Calculated properties

Ru3CoAl4 (I4/mmm), under biaxial strain of +1% in the (110) plane
functional: LDA
N(E) within ~0.2 eV of E_F: 0.654 states/eV per atom
E_strain: 2.994 meV per atom
average in-plane normal stress (+ tensile, − compressive): 3.539 GPa

RuAs4 (C2221)
functional: SevenNet-l3i5 (machine-learned potential)
lowest Γ-point phonon frequency excluding acoustic modes (imaginary reported as negative): 67.02 1/cm

H4Hg2N2BrCl (Pmm2), -1.2% biaxial strain in the (001) plane
functional: DD-r2SCANH
theoretical band-gap energy: 4.49 eV

RbCNS (Pbcm)
functional: GGA-PBEsol
remark: doubtful
electron band mass: 0.80 m0

UCu2P2 (P-3m1), +2.25% biaxial strain in the (10-10) plane
functional: r²SCAN
total magnetic moment per atom: 0.40 μB per atom

VFeCoAg (Pmmm)
functional: GGA-PBEsol
remark: doubtful
total magnetic moment per atom: 0.24 μB per atom

V5Ge (Cmmm)
functional: SCAN
remark: doubtful: it includes the strain energy of another functional's geometry
ΔE_f: -0.23 eV atom⁻¹

ZrSnS2Se2 (Cm)
functional: r²SCAN
d_min(Sn–first shell): 2.608 angstrom
maximum distance from Sn to its first-shell neighbors: 2.720 angstrom

Hf2CoCu3Al2 (P3m1), -0.8% uniaxial strain along [11-20]
functional: GAM
theoretical band-gap energy: 0.00 eV

Ba2SnO2S2 (P21/m)
functional: MACE-MPA-0 (machine-learned potential)
lowest Γ-point phonon frequency excluding acoustic modes (imaginary reported as negative): 33.30 1/cm

In3Al2As2Sb3 (R3m)
functional: LDA
remark: doubtful: it includes the strain energy of another functional's geometry
ΔE_f: -0.16 eV atom⁻¹

Pb3Ge2Sn (I-4m2)
functional: r²SCAN
N(E) within ~0.2 eV of E_F: 0.223 states/eV per atom
G_Hill: 16.40 GPa
Hill Young's modulus E_H: 43.33 GPa
elastic stiffness constant C11: 62.94 GPa
elastic stiffness constant C12: 26.11 GPa
elastic stiffness constant C13: 32.59 GPa

KMnF2Cl2 (P4/mmm)
functional: MACE-MPA-0 (machine-learned potential)
G_Hill: 25.16 GPa
Hill Young's modulus E_H: 62.03 GPa
elastic stiffness constant C11: 101.2 GPa
elastic stiffness constant C12: 9.36 GPa
elastic stiffness constant C13: 14.85 GPa
elastic stiffness constant C33: 70.52 GPa

PuGa (I4/mmm), +2.25% uniaxial deformation along [110]
functional: GGA-PBEsol
N(E) within ~0.2 eV of E_F: 2.348 states/eV per atom
spin polarization P close to the Fermi level: 81.86 %
largest atomic spin magnetic moment: 5.254 μ_B
E_strain: 2.397 meV per atom
σ (uniaxial, tension positive): 1.671 GPa

Sc6Zn6SnGe2 (C2/m)
functional: SevenNet-l3i5 (machine-learned potential)
ΔE_f: -0.51 eV atom⁻¹

C6H2B2Cl2O4 (P-1), at 4 GPa
functional: LDA
volume per atom: 10.1 Å³ per atom
observed: C6H2B2Cl2O4 (P-1) at ambient pressure: volume 13.04 Å³/atom (100 K, diffraction)

α-NiMoO4
functional: GGA-PBEsol
theoretical band-gap energy: 0.93 eV
observed: band gap 2.2 eV

HfScIr2 (P42/mmc), +3.6% uniaxial deformation along [100]
functional: LDA
theoretical band-gap energy: 0.00 eV

ordered Ga0.4Al0.6N (C2/m)
functional: GGA-PBEsol
remark: doubtful
electron band mass: 0.35 m0

Rb2CuAuC4 (P4/mmm)
functional: HSE06+BSE
exciton binding energy (lowest direct state): 0.922 eV
energy of the first bright exciton: 2.344 eV

ordered Mg0.8Zn0.2S0.2Se0.8 (P1), -3% uniaxial deformation along [001]
functional: HSE06
theoretical band-gap energy: 3.42 eV

Sc6ZrTa (Pmm2)
functional: GGA-PBEsol
N(E) within ~0.2 eV of E_F: 1.436 states/eV per atom

Na2Te5 (C2/m)
functional: GGA-PBEsol
volume per atom: 32.3 Å³ per atom

In4ZnS3 (P2/c)
functional: PET-OMAD-S (machine-learned potential)
bulk modulus B: 52 GPa